Simulation summary

[GAM] α-PbO2 in Pbcn, orthorhombic (remark: without LO-TO splitting): maximum zone-center phonon frequency (no LO-TO splitting) = 547 cm⁻¹ [measured: PbO2 (P42/mnm): highest zone-centre phonon 653 cm⁻¹ (Raman)]
[DFT-r2SCAN] CuFr4Br3 in Cmmm, orthorhombic: a-axis length = 10.59 Å, b-axis length = 14.94 Å, c-axis lattice parameter = 5.274 Å, crystallographic density D_x = 4.756 g/cc, average distance from each atom to its closest neighbor = 3.731 Å, average bond length from Fr to its 6 closest atoms = 3.737 Å
[r2SCAN+D3(BJ)] RuNO2F6 in Cmmm, orthorhombic, pressure: 3 GPa: largest on-site spin moment = 1.811 μ_B
[LDA+U] delafossite CuInO2 in R-3m: lowest zone-center optical phonon frequency (negative if imaginary) = 125.6 cm⁻¹
[DFT-HSE06] Al3In3P2Sb4 in P3m1, trigonal: calculated VBM–CBM gap = 0.2 eV
[DFT-PBEsol] SnPt2AgSr in I-4m2, tetragonal, same cell size and shape as SrMgPt2Sn: electron-phonon resistivity at 300 K = 19 uOhm cm
[DFT-PBEsol] Ni2CoMgC in P4/mmm, tetragonal: calculated VBM–CBM gap = 0.0 eV
[GAM] NiIrLa in P-6m2, hexagonal: mean carrier speed at the Fermi energy = 1.655 10⁵ m/s, shear modulus (VRH average) = 34.52 GPa, VRH-averaged elastic modulus E = 92.10 GPa, C11 = 166.9 GPa, C12 = 103.2 GPa, C13 = 55.66 GPa
[DFT-r2SCAN] Ba6ZrO8 in Fm-3m: V/N = 21 A^3/atom
[DFT-PBEsol] RbAsCl3F in P1, triclinic: formation enthalpy = -1.5 eV atom⁻¹
[DFT-HSE06] RbCsHBr in R3m, rhombohedral: calculated VBM–CBM gap = 4.1 eV
[DFT-PBEsol] Al2GaPdIr2Ti3 in Amm2, orthorhombic: electronic DOS in a window of about ±0.2 eV centered on the Fermi energy = 0.418 states/eV per atom, shear modulus (VRH average) = 83.75 GPa, VRH-averaged elastic modulus E = 217.9 GPa, VRH Poisson's ratio = 0.301, longitudinal sound velocity v_l (polycrystalline) = 5.609 km/s, transverse elastic wave velocity in the polycrystal = 2.994 km/s
[DFT-r2SCAN] Sn2BeMgP4 in I-4, tetragonal (remark: without LO-TO splitting): maximum zone-center phonon frequency (no LO-TO splitting) = 521 cm⁻¹
[PET-OMat-S (machine-learned potential)] CrHf5 in Cmmm, orthorhombic (remark: without LO-TO splitting): maximum zone-center phonon frequency (no LO-TO splitting) = 218 cm⁻¹
[DFT-PBEsol] NaRb4H5 in R-3m, rhombohedral: static k value = 14
[optB88-vdW] Ag2AsS3 in Imm2, orthorhombic, -1.5% (100) biaxial strain: V/N = 22 A^3/atom
[DFT-PBEsol] CoPdCu2N in P4/mmm, -3% biaxial strain in the (001) plane (remark: without LO-TO splitting): maximum zone-center phonon frequency (no LO-TO splitting) = 664 cm⁻¹
[DFT-PBEsol] RbTlSn2Cl6 in R3: crystallographic density D_x = 3.823 g/cc, average distance from each atom to its closest neighbor = 2.759 Å, a-axis length = 7.870 Å, c-axis lattice parameter = 17.98 Å, average distance from the Sn site to its 6 nearest neighbors = 2.831 Å
[PBEsol+D3(BJ)] Hg3STe2 in Imm2, orthorhombic: lowest zone-center optical phonon frequency (negative if imaginary) = 15.82 cm⁻¹
[DFT-PBEsol] GaCu2Zr in P4/mmm, tetragonal: formation enthalpy = -0.2 eV atom⁻¹
[MACE-MPA-0 (machine-learned potential)] Cd3HgS2Te2 in P3m1, trigonal: V/N = 32 A^3/atom
[DFT-PBEsol] CuRhTi in I4mm, tetragonal: V/N = 14 A^3/atom
[DFT-r2SCAN] Co2YLaGe2Si4 in Amm2, orthorhombic: electronic DOS in a window of about ±0.2 eV centered on the Fermi energy = 0.303 states/eV per atom
[rVV10] Mg3BN3 in P4/mmm, tetragonal, -1% (001) biaxial strain: V/N = 11 A^3/atom [measured: unstrained Mg3BN3 (P63/mmc): volume 12.46 Å³/atom (diffraction)]
[GLLB-SC] Al3P2Sb in I-4m2, tetragonal, -1% (001) biaxial strain: calculated minimum direct band gap = 1.993 eV
[HSE12s] AuZrGe2 in P4/nmm, tetragonal (remark: doubtful: the k-mesh, or the interpolation on it, may be too coarse): electronic DOS in a window of about ±0.2 eV centered on the Fermi energy = 0.417 states/eV per atom
[PET-OMat-S (machine-learned potential)] MgCdHgCuO4 in Cm: compression modulus = 79 GPa
[DFT-PBEsol] wurtzite GaN in P63mc, hexagonal, +2% (10-10) biaxial strain: calculated minimum direct band gap = 1.539 eV [measured: unstrained GaN (hexagonal, P63mc): band gap 3.5 eV (0 K)]
[rVV10] HfO2 in P-3m1: V/N = 14 A^3/atom [measured: HfO2 (P21/c): volume 11.53 Å³/atom (diffraction)]
[PET-MAD-S 1.6 (machine-learned potential)] Al2ZnCuAu2Sc2 in P-4m2, tetragonal (remark: without LO-TO splitting): maximum zone-center phonon frequency (no LO-TO splitting) = 280 cm⁻¹
[DFT-r2SCAN] bixbyite In2O3 in Ia-3, +3% biaxial strain in the (111) plane (remark: without LO-TO splitting): maximum zone-center phonon frequency (no LO-TO splitting) = 617 cm⁻¹ [measured: unstrained In2O3 (cubic bixbyite, Ia-3): highest zone-centre phonon 636.2 cm⁻¹ (single crystal, 10 K, Raman spectroscopy)]
[DFT-PBEsol] Be2SnGeP4 in I-4, -1% biaxial strain in the (001) plane (remark: without LO-TO splitting): maximum zone-center phonon frequency (no LO-TO splitting) = 627 cm⁻¹